First-principles data

According to GFN1-xTB (tight binding), a Sb_Mo center (site 2 of 2) in trigonal Mo2 Nb1 S8 Ti1 in P3m1 (1-in-6 replacement) (remark: doubtful: it relaxed to a cell whose proportions differ from the given one's by over 8%) has an average DOS within approximately ±0.4 eV of the Fermi level of 0.607 states/eV per atom.

At the DFT-PBE level, a neutral Ge_i center in rhombohedral Ge2 Pb1 Si1 in R3m (28-atom simulation cell) shows an average DOS within approximately ±0.4 eV of the Fermi level of 0.258 states/eV per atom.

According to DFT-PBE, orthorhombic As1 Ba4 Bi1 in Cmcm has an average DOS within approximately ±0.4 eV of the Fermi level of 0.611 states/eV per atom.

According to DFT-PBE, a Ga_Si center (site 1 of 4) in monoclinic Pt3 Si4 Ti1 in Pm (1-in-16 replacement) has an average DOS within approximately ±0.4 eV of the Fermi level of 0.504 states/eV per atom.

At the DFT (r2SCAN) level, orthorhombic Hf1 Nb3 O8 in Pmmm shows an average DOS within approximately ±0.4 eV of the Fermi level of 0.410 states/eV per atom.

According to DFT-PBE, a Cd_Al center in tetragonal Al4 Cu1 Pt1 in I422 (1-in-16 replacement) has an average DOS within approximately ±0.4 eV of the Fermi level of 0.374 states/eV per atom.

At the DFT-PBEsol level, a B_C center in hexagonal C2 Si1 Ta3 in P63/mmc (dopant: B, 25%) shows an average DOS within approximately ±0.4 eV of the Fermi level of 0.398 states/eV per atom.

According to DFT (r2SCAN), a Mo_Nb center in tetragonal C3 Hf1 Nb1 Ta1 in I4mm (1-in-5 replacement) has an average DOS within approximately ±0.4 eV of the Fermi level of 0.293 states/eV per atom.

At the DFT-PBEsol level, a Nb_Ti center in trigonal C2 Mo1 Ta2 Ti1 in P3m1 (1-in-4 replacement) shows an average DOS within approximately ±0.4 eV of the Fermi level of 0.470 states/eV per atom.

According to DFT (LDA), cubic Al4 Cu1 Ni11 in Pm-3m has an average DOS within approximately ±0.4 eV of the Fermi level of 0.818 states/eV per atom.

At the optB86b-vdW level, a neutral N_i center in orthorhombic Hf1 N1 Ti1 in Pmn21 (24-atom simulation cell) shows an average DOS within approximately ±0.4 eV of the Fermi level of 0.510 states/eV per atom.

According to DFT-PBEsol, pyrite iridium disulfide has an average DOS within approximately ±0.4 eV of the Fermi level of 0.665 states/eV per atom.

According to DFT (r2SCAN), orthorhombic C1 Si7 in Amm2 has an average DOS within approximately ±0.4 eV of the Fermi level of 0.077 states/eV per atom.

According to DFT (LDA), IrCu6Al in P4/mmm has an average DOS within approximately ±0.4 eV of the Fermi level of 0.350 states/eV per atom.

At the DFT-PBEsol level, Mn substituting for Cu in CoCuAl in F-43m (1 in 8) shows an average DOS within approximately ±0.4 eV of the Fermi level of 1.010 states/eV per atom, a degree of spin polarisation around E_F of -22.83 % and a maximum site-projected spin moment of 1.064 Bohr magnetons.

According to optB88-vdW, monoclinic ordered NbWS0.5Se3.5 in Pm has an average DOS within approximately ±0.4 eV of the Fermi level of 0.398 states/eV per atom.

At the DFT (LDA) level, a neutral W vacancy (next to 1 Ge and 9 Si) in W2GeSi3 in Pm (24-atom cell) shows an average DOS within approximately ±0.4 eV of the Fermi level of 0.141 states/eV per atom.

According to rSCAN, a neutral V_Ti center in orthorhombic ordered TiTa0.5Nb0.5Al6 in Pmmm (32-atom simulation cell) has an average DOS within approximately ±0.4 eV of the Fermi level of 0.307 states/eV per atom.

According to WC, TaNbCo6 in Amm2 (remark: doubtful: the average over energy may be far from the value at the Fermi level itself, and can even change the other way) has an average DOS within approximately ±0.4 eV of the Fermi level of 1.118 states/eV per atom.

At the PBE+D3 level, a Sn_As center (site 2 of 3) in tetragonal ordered In1.5Ga0.5NAs in P-4m2 (dopant: Sn, 25%) (remark: doubtful) shows an average DOS within approximately ±0.4 eV of the Fermi level of 0.231 states/eV per atom.

According to DFT-PBEsol, tetragonal Cr2 Si2 Th1 in I4/mmm has an average DOS within approximately ±0.4 eV of the Fermi level of 0.819 states/eV per atom and a maximum site-projected spin moment of 1.984 Bohr magnetons. In the lab, it shows an ordered moment of 1.2 μB (for Cr, give or take 0.15, at 1.5 K, by neutron diffraction, on a powder).

According to DFT (r2SCAN), a P_N center in rhombohedral Mo1 N3 W2 in R32 (1-in-12 replacement) has an average DOS within approximately ±0.4 eV of the Fermi level of 0.482 states/eV per atom.

At the DFT-PBEsol level, orthorhombic Pd4 Pt2 Si3 in Amm2 shows an average DOS within approximately ±0.4 eV of the Fermi level of 0.196 states/eV per atom.

According to DFT-PBEsol, a neutral Ni-on-Al antisite (next to 6 Al, 2 Rh and 6 Ru) in Ru2RhNiAl4 in Pmm2 (32-atom cell) has an average DOS within approximately ±0.4 eV of the Fermi level of 0.381 states/eV per atom.

According to DFT (r2SCAN), Ti substituting for Ta in Ta2NbGe6 in C222 (1 in 8) has an average DOS within approximately ±0.4 eV of the Fermi level of 0.317 states/eV per atom.

According to DFT (LDA), a neutral Sb_Te center (next to 3 Ge and 3 Te) in hexagonal GST124 (28-atom simulation cell) has an average DOS within approximately ±0.4 eV of the Fermi level of 0.476 states/eV per atom.

According to DFT (LDA), cubic Co7 Fe9 in Pm-3m has an average DOS within approximately ±0.4 eV of the Fermi level of 0.608 states/eV per atom, a degree of spin polarisation around E_F of -43.84 % and a maximum site-projected spin moment of 2.840 Bohr magnetons.

According to DFT (LDA), a Ta_Hf center (site 3 of 3) in orthorhombic Hf5 N7 Zr2 in Immm (dopant: Ta, 10%) has an average DOS within approximately ±0.4 eV of the Fermi level of 0.312 states/eV per atom.

According to GFN1-xTB (tight binding), orthorhombic Mo1 Nb1 Se4 in Pmma has an average DOS within approximately ±0.4 eV of the Fermi level of 0.554 states/eV per atom.

At the DFT-PBEsol level, a Co_Mn center in cubic Hf2 Mn1 in Fd-3m (1-in-8 replacement) shows an average DOS within approximately ±0.4 eV of the Fermi level of 0.910 states/eV per atom.

At the DFT-PBEsol level, tetragonal Co2 Fe3 Pt1 in P4/mmm shows an average DOS within approximately ±0.4 eV of the Fermi level of 0.987 states/eV per atom, a degree of spin polarisation around E_F of -49.15 % and a maximum site-projected spin moment of 2.738 Bohr magnetons.

At the DFT-PBEsol level, a Hf_Ta center in monoclinic Ge2 Si2 Ta1 Ti1 in C2 (1-in-6 replacement) shows an average DOS within approximately ±0.4 eV of the Fermi level of 0.293 states/eV per atom.